DFT results

We ran r²SCAN on Hf4PdC3 (space group R-3m, rhombohedral) and found that its density is 12.59 g/cm³, its energy above competing phases is 52 meV/atom and its states at Fermi level is 0.37 per eV per atom. We ran G0W0@r²SCAN on La4C5Cl2 (space group C2/m, monoclinic) and found that its lifetime of electrons at 2 eV by G0W0 is 8.0 fs, its inelastic mean free path of electrons at 2 eV by G0W0 is 0.4 nm, its inelastic mean free path of electrons at 5 eV by G0W0 is 0.2 nm, its lifetime of holes at 2 eV by G0W0 is 2.0 fs and its inelastic mean free path of holes at 2 eV by G0W0 is 0.5 nm. When BaTiN2 (space group P4/nmm, tetragonal) (start: r²SCAN) is calculated with GW (G0W0@r²SCAN), the calculated band gap is 1.87 eV. When Ba3Fe2O5 (space group Immm, orthorhombic) is calculated with r²SCAN+U, the bulk modulus is 95 GPa. When In2V2O7 (space group C2/m, monoclinic) is calculated with r²SCAN+U (remark: without LO-TO splitting), the top optical phonon is 791 cm⁻¹. We ran r²SCAN on MnNi6Ge (space group P4/mmm) and found that its volume is 11.1 Å³ per atom. We ran r²SCAN+rVV10 on AgMgInSe3 (space group C222_1, orthorhombic) and found that its density is 4.96 g/cm³, its energy above competing phases is 13 meV/atom and its cohesive energy is 3.43 eV/atom. When CsSn6Te8 (space group P-3, trigonal) is calculated with r²SCAN+rVV10, the shear modulus is 16 GPa and the Young's modulus is 41 GPa. When the (331) facet of Heusler ScPd2Al (space group Fm-3m, cubic) is calculated with r²SCAN, the surface energy is 1.53 J/m². We ran the bands' velocities (r²SCAN, with PBEsol's spin-orbit correction) on Sn2S3 (space group P-3m1, trigonal) and found that its plasma energy in r2SCAN, with any correction for spin-orbit coupling is 1.81 eV. We ran r²SCAN on AgRhS2 (space group P2_1/m, monoclinic) and found that its bulk modulus is 98 GPa. When BaTi5O11 (space group P2_1/c, monoclinic) is calculated with Boltzmann equation in r²SCAN, the share of the lattice thermal conductivity that is tunnelling between modes at 300 K by the Boltzmann equation in r2SCAN is 47.64 % and the mean width of the phonons, as a share of their frequency, in r2SCAN at 300 K is 4.8 %. We ran r²SCAN on the (100) facet of Mg2CdSeS2 (space group Cmc2_1, orthorhombic) and found that its surface energy is 0.48 J/m². We ran r²SCAN+rVV10 on Sc3AsTe3 (space group P2_1/m, monoclinic) (remark: without scattering by electrons) and found that its lattice thermal conductivity along a at 300 K by the Boltzmann equation in r2SCAN is 3.46 W/(m K), its lattice thermal conductivity along b at 300 K by the Boltzmann equation in r2SCAN is 6.47 W/(m K), its lattice thermal conductivity along c at 300 K by the Boltzmann equation in r2SCAN is 3.46 W/(m K), its mean lattice thermal conductivity with one isotope of each element at 300 K by the Boltzmann equation in r2SCAN is 4.56 W/(m K) and its lattice thermal conductivity in its best direction at 300 K by the Boltzmann equation in r2SCAN is 6.47 W/(m K). We ran r²SCAN+rVV10 on Y2In (space group P6_3/mmc, hexagonal) and found that its volume is 28.1 Å³ per atom. In experiments on it, the volume is 28.26 Å³/atom (diffraction). When K5Li3Ti8O8(AsO4)8 (space group P1, triclinic) is calculated with r²SCANh, the net moment is 0.00 μB per atom.